Calculated properties

r²SCAN run on NbSiC2 in P3m1, substitutional Ga on the Si site (site 1 of 3), 1 in every 9 substituted finished: lattice constant a = 3.239 Å, lattice constant c = 16.37 Å, mean distance from the doped site to its 4 nearest neighbours = 2.093 Å, change in volume per atom = 0.925 %
HSE06@PBE run on SnGeSeTe in Pmc2_1 finished: calculated band gap = 0.9 eV
r²SCAN run on InGaAlN3 in P2_1, (001) surface, film thickness 9.8 Å finished: calculated band gap = 2.0 eV
PBE run on ZrNbC2 in R-3m, (11-20) surface, film thickness 9.7 Å finished: surface energy = 3.1 J/m2
PBEsol run on IrCu2Al3 in C2/m, substitutional Ge on the Al site (14-fold site), 1 in every 12 substituted finished: lattice constant a = 4.253 Å, lattice constant b = 12.51 Å, lattice constant c = 2.969 Å, mean distance from the doped site to its 14 nearest neighbours = 2.770 Å, change in volume per atom = 0.702 %
PBEsol run on MnGa4 in Im-3m finished: lattice constant a = 5.518 Å; vs observed: a = 5.596 Å (cubic PtHg4 type, 300 K, powder X-ray diffraction)
revPBE run on Ni4CuAuIn6 in Immm (remark: doubtful: the average over energy may be far from the value at the Fermi level itself, and can even change the other way) finished: density of states within about 0.4 eV of the Fermi level = 0.481 states/eV per atom
PBE run on ordered In0.4Ga0.6P in Cm, substitutional Sn on the P site (next to 4 Ga), 1 in every 15 substituted finished: lattice constant a = 7.035 Å, lattice constant b = 20.31 Å, lattice constant c = 4.048 Å, mean distance from the doped site to its 4 nearest neighbours = 2.613 Å, change in volume per atom = 2.593 %
LDA run on InSb in Pmmn, (010) surface, film thickness 8.8 Å finished: calculated band gap = 0.0 eV; vs observed: bulk InSb (zincblende, F-43m): band gap = 0.17 eV (300 K)
PBEsol run on zinc-blende AlP, (110) surface, film thickness 9.7 Å finished: ionization energy = 5.7 eV
PBE run on rutile (TiO2), (100) surface, film thickness 13.9 Å finished: electron affinity = 5.4 eV; vs observed: TiO2 (rutile, P42/mnm): electron affinity = 4 eV
PBEsol run on PtPdTe4 in P2_1/c finished: lattice constant a = 6.597 Å, lattice constant b = 6.587 Å, lattice constant c = 6.567 Å, density = 9.449 g/cm³, mean distance to the nearest neighbour = 2.705 Å, β of the conventional cell = 90.81 °
LDA run on Sb4SSe2Te3, sheet (remark: doubtful) finished: ionization energy = 5.4 eV
PBE+D3(BJ) run on ordered In0.5Al0.5P in Cm, (010) surface, film thickness 10.0 Å finished: ionization energy = 5.5 eV
PBE run on Na2Bi2S3Te in Cm, (010) surface, film thickness 8.3 Å finished: electron affinity = 3.2 eV
PBEsol run on GeSi2O6 in C2, substitutional B on the Si site, 1 in every 8 substituted finished: net spin moment of the cell = 1 μB, largest spin moment on one atom = 0.155 μB
LDA run on HfTi2 in C2/m, (110) surface, film thickness 11.5 Å finished: surface energy = 2.2 J/m2
LDA run on rock-salt CdO (remark: doubtful) finished: density of states within about 0.2 eV of the Fermi level = 0.045 states/eV per atom
HSE06 run on tetragonal HfO2, -3% biaxial strain in the (001) plane finished: calculated widest gap near the Fermi level = 6.375 eV, calculated gap between filled and empty levels = 6.375 eV; vs observed: unstrained HfO2 (phase not stated): band gap = 5.8 eV (approximate value)
PW91 run on HfZr3Sn4S16 in P2/m (remark: doubtful: it includes the strain energy of another functional's geometry) finished: energy of formation = -1.1 eV/atom
r²SCAN run on rock-salt RbF, (001) surface, film thickness 17.2 Å finished: ionization energy = 6.1 eV
r²SCAN+rVV10 run on ThNi2B2C in I4/mmm finished: density of states within about 0.4 eV of the Fermi level = 0.491 states/eV per atom
r²SCAN+rVV10 run on SnSSe in Imma finished: calculated widest gap near the Fermi level = 0.697 eV, calculated gap between filled and empty levels = 0.697 eV; vs observed: SnSSe (alloy, P-3m1): band gap = 1.59 eV (nanostructure, diffuse reflectance)
vdW-DF-cx run on Cd3ZnSSe3 in R3m, neutral missing Se atom, 32 atoms per supercell, pure elements as reference (remark: doubtful: it includes the strain energy of another functional's geometry) finished: defect formation energy = 3.1 eV
SCAN run on ScSbSeTe2, sheet finished: calculated band gap = 1.2 eV
PBE run on ordered Hg0.5Zn0.5Se in R3m, substitutional Au on the Hg site, 1 in every 7 substituted finished: lattice constant a = 4.204 Å, lattice constant c = 20.96 Å, mean distance from the doped site to its 4 nearest neighbours = 2.580 Å, change in volume per atom = -1.238 %
SevenNet-0 (machine-learned potential) run on MnNiAs in F-43m finished: shear modulus (Hill average) = 27.85 GPa, Young's modulus (Hill average) = 75.64 GPa, elastic constant C11 = 119.7 GPa, elastic constant C12 = 73.24 GPa, elastic constant C44 = 31.42 GPa, Poisson's ratio (Hill average) = 0.358
r²SCAN run on PtFe, (110) film, about 8 Å thick finished: net moment = 1.8 μB/atom
r²SCAN run on HfZr2C3 in Immm (remark: doubtful: it includes the strain energy of another functional's geometry) finished: energy of mixing from ZrC and HfC in the Fm-3m structure = 4.215 meV/atom
r²SCAN run on ordered Ge2.5Si0.5N4 in I-4, substitutional In on the Ge site (site 2 of 2), 1 in every 10 substituted finished: lattice constant a = 6.865 Å, lattice constant c = 6.752 Å, mean distance from the doped site to its 4 nearest neighbours = 2.088 Å, change in volume per atom = 3.422 %
PBEsol run on Zr4SiN3 in P2/m finished: density of states within about 0.4 eV of the Fermi level = 0.400 states/eV per atom
PBE run on Ga6PAs5 in Cm, (010) surface, film thickness 12.1 Å finished: mean distance to the nearest neighbour = 2.435 Å, distance between the film's outermost nuclei = 10.61 Å, shortest distance between two atoms = 2.369 Å